Cr1 Ni1 Sb2 (space group P6$_{3}$/mmc, No. 194) / PBEsol+DMFT (remark: not the ground state) / largest lasting moment of a d shell in the paramagnet: 4.048 μB / largest instantaneous moment of a d shell: 4.181 μB
CaCo5 (space group P6/mmm) / DFT (r2SCAN) / net moment: 1.45 μB per atom
As1 S2 (space group C2/m, No. 12) / HSE06+D3 / lattice constant a: 14.45 Å / lattice constant b: 3.667 Å / lattice constant c: 11.70 Å / density: 3.484 g/cm³ / mean distance to the nearest neighbour: 2.165 Å / β of the conventional cell: 121.2 °
Mo1 S3 Se1 Ti1 (space group R3m, No. 160) / GFN1-xTB (tight binding) (remark: doubtful: it relaxed to a cell whose proportions differ from the given one's by over 8%; without LO-TO splitting) / top optical phonon: 356 cm⁻¹
Mg1 Ti1 Zn1 (space group P4/nmm, No. 129) / DFT (r2SCAN) / energy of formation: -0.11 eV per atom
ScRh4Ga3 (space group R-3m) / vdW-DF-cx / volume: 14.3 Å³ per atom
La1 Pd4 Zn1 (space group F-43m, No. 216) / hybrid DFT (HSE06) / density of states within about 0.2 eV of the Fermi level: 0.299 states/eV per atom
As4 Be1 Ge2 Hg1 (space group P1, No. 1) / DFT (PBEsol) / energy of formation: -0.02 eV per atom
Ge1 Hf1 Si1 Zr1 (space group Pmmm, No. 47), in the unit cell of ZrTiSiGe / rev-vdW-DF2 / density of states within about 0.2 eV of the Fermi level: 0.410 states/eV per atom / mean Fermi velocity: 4.540 10⁵ m/s
Cu6 Ir1 (space group R-3m, No. 166) / mBEEF / calculated band gap: 0.00 eV
pyrite-type PdSe$_{2}$, pressure: 4 GPa / DFT (PBEsol) / volume: 18.7 Å³ per atom [measured: PdSe2 (Pbca) at ambient pressure: volume = 21.20 Å³/atom (diffraction)]
F1 O1 V1 (space group P4$_{1}$2$_{1}$2, No. 92) / WC / calculated band gap: 0.00 eV